Simulation summary

## manganese metasilicate clinopyroxene
r²SCAN+U results
lattice parameter a: 9.616 Å
unit-cell parameter b: 9.234 Å
c lattice constant: 5.318 Å
beta: 102.89 °

## rock-salt sodium bromide (Fm-3m, no. 225)
rev-vdW-DF2 results
lattice parameter a: 5.952 Å
measured: a = 5.972 Å (fcc, 298 K)

## Be4B (tetraberyllium boride) (P4/nmm, no. 129)
PBE0 results
lattice parameter a: 3.338 Å
c lattice constant: 7.005 Å
measured: a = 3.38, c = 7.06 Å (295 K)

## Ba2Cu3O4Cl2 (I4/mmm, no. 139)
r²SCAN0 results
lattice parameter a: 5.490 Å
c lattice constant: 13.991 Å
measured: a = 5.517, c = 13.808 Å (diffraction)

## CaC2-type LuC2 (I4/mmm)
r2SCAN results
lattice parameter a: 3.566 Å
c lattice constant: 6.033 Å
measured: a = 3.563, c = 5.964 Å (diffraction)

## Ba3Zr2S7 (P42/mnm, no. 136)
PBE results
lattice parameter a: 7.147 Å
c lattice constant: 25.413 Å
measured: a = 7.056, c = 25.371 Å (153 K, diffraction)

## Pd2Al (Pnma)
PBE results
lattice parameter a: 5.478 Å
unit-cell parameter b: 4.097 Å
c lattice constant: 7.871 Å

## marcasite-type iron diselenide
optB86b-vdW results
lattice parameter a: 4.789 Å
unit-cell parameter b: 5.758 Å
c lattice constant: 3.576 Å
measured: a = 4.8 Å (oP6, on the paper's own axes)